ordered SnS0.5Se0.5 (R-3m, no. 166), (11-20) face, 8.3 Å film; DFT-PBE; valence band maximum below the vacuum level 4.7 eV
AlO9P3 (Cc, no. 9); DFT-PBE; formation energy from the elements -2.4 eV per atom
rhombohedral Cl3Cr, freestanding sheet, 1 layer; PBE+D2; total magnetic moment per atom 0.8 μ_B/atom
Al12Mg16Sc (I-43m, no. 217); SCAN; N(E) within ~0.4 eV of EF 0.374 states/eV per atom
S3Sb2 (C2/m, no. 12), P substituting for S (P_S) (3-fold site), 1 in 18; vdW-DF-cx (remark: doubtful: it includes the strain energy of another functional's geometry); substitution energy 1.4 eV
FePd (R-3m, no. 166), (11-20) face, 9.5 Å film; revPBE; N(E) within ~0.2 eV of EF 0.903 states/eV per atom; largest local spin magnetic moment μ_spin 3.155 Bohr magnetons
AuKS (Cmcm, no. 63), (100) face, 9.4 Å film; DFT-r2SCAN; γ_surf 0.2 J/m²
ordered BaZr0.5Ti0.5O3 (P4/mmm, no. 123); DFT-r2SCAN; volume 14 A^3/atom
fcc Ru, (111) face, 6.5 Å film; DFT-r2SCAN; workfunction 5.0 eV [expt.: Ru (hcp, P63/mmc): work function = 4.71 eV (298 K)]
CGeSi4 (P3m1, no. 156), neutral F at an interstitial site (F_i), 24-atom cell, from the pure elements; DFT-r2SCAN; E_form -3.0 eV
RuFe2 (Fmmm), (001) surface, 6.2 Å film; DFT-PBE; workfunction 4.7 eV
N8Si5Zr (I-4, no. 82), neutral N vacancy (V_N) (next to 3 Si), 28-atom cell; TPSS; theoretical widest band gap in the vicinity of the Fermi level 1.135 eV; theoretical HOMO-LUMO gap 0.572 eV
HfTaS2TeSe, sheet; DFT (LDA) (remark: doubtful); N(E) within ~0.4 eV of EF 0.402 states/eV per atom
Cu2NNi2 (P4/mmm, no. 123), Al substituting for Cu (Al_Cu), 25% Al; DFT-PBEsol; lattice parameter a 3.800 angstrom; cell parameter along the c axis 3.648 angstrom; mean dopant–neighbour distance over the 2 closest atoms 1.944 angstrom; relative change in mean atomic volume 1.766 %
Bi3SbS3Te3 (Cm); PBE+D3(BJ); average distance d_avg from S to the 3 nearest atoms 2.748 angstrom
alpha-Hf, neutral N at an interstitial site (N_i), 36-atom cell; DFT-PBEsol; N(E) within ~0.4 eV of EF 0.824 states/eV per atom
Pt2ZnHgSi4 (P-3m1); SevenNet-l3i5 (machine-learned potential); formation energy from the elements -0.2 eV per atom
ordered In0.8Al0.2P0.6Sb0.2As0.2 (Pm, no. 6); DFT-PBE (remark: doubtful: it includes the strain energy of another functional's geometry); ΔE_mix vs. R3m In4AlP3As2 and R3m In4AlP3Sb2 3.755 meV/atom
AgCuIn4 (I422, no. 97); DFT-PBE; N(E) within ~0.4 eV of EF 0.392 states/eV per atom
K2NiF4-type Ba2O4Sn; r2SCAN+D3(BJ); volume 16 A^3/atom [expt.: volume = 16.17 Å³/atom (diffraction)]
Ni2Cl3Br (C2/m), sheet, 2 layers; r2SCAN+rVV10; valence band maximum below the vacuum level 6.9 eV
Mo, (110) face, 15.4 Å film; DFT-PBEsol (remark: doubtful: it includes the strain energy of another functional's geometry); γ_surf 3.2 J/m² [expt.: Mo (bcc, Im-3m): mean surface energy = 2.2 J/m²]
O9ReW2 (Cmmm, no. 65), neutral O vacancy (V_O) (site 3 of 4), 24-atom cell, from the pure elements; DFT-PBE; E_form 4.1 eV
ordered Zr0.5Ti0.5O2, (100) thin film, about 8 Å thick; DFT-PBE; electron affinity (EA) 3.9 eV
In2GaSe3 (P1), sheet, 2 layers; PBE+D3(BJ); theoretical bandgap energy 1.2 eV
Al3IrRh2 (C2/m, no. 12), (001) face, 12.6 Å film; DFT-PBE (remark: doubtful: it includes the strain energy of another functional's geometry); γ_surf 1.8 J/m²
GeSiO4 (Pc), (010) surface, 5.1 Å film; PBE0@PBE; theoretical bandgap energy 6.9 eV
CrCuS2 (R3m, no. 160); revPBE (remark: doubtful); theoretical widest band gap in the vicinity of the Fermi level 0.454 eV; theoretical HOMO-LUMO gap 0.454 eV [expt.: CrCuS2 (R3m): band gap = 0.83 eV (nanostructure, UV-vis-NIR absorption)]
Sb4S4BrI3 (Pm), As substituting for S (site 3 of 4), 1 in 8; PBE+D3(BJ); largest local spin magnetic moment μ_spin 0.157 Bohr magnetons
HfZrCoNi3Si4 (P2); DFT (LDA) (remark: doubtful: it includes the strain energy of another functional's geometry); ΔE_mix vs. C222 Hf2CoNi3Si4 and C222 Zr2CoNi3Si4 0.467 meV/atom
cubic perovskite CaSnO3 (Pm-3m); DFT-PBEsol; polycrystalline P-wave velocity 7.257 km s⁻¹; transverse acoustic velocity vT in polycrystalline form 4.065 km s⁻¹; elastic Debye temperature θD 572.5 K [expt.: CaSnO3 (orthorhombic, Pnma): longitudinal speed of sound = 6.97 km/s (polycrystal), transverse speed of sound = 4.02 km/s (polycrystal)]
CuPt-type In0.5Ga0.5As, neutral Ga antisite on the In site (Ga_In), 28-atom cell, from the pure elements; DFT-PBEsol; E_form -0.3 eV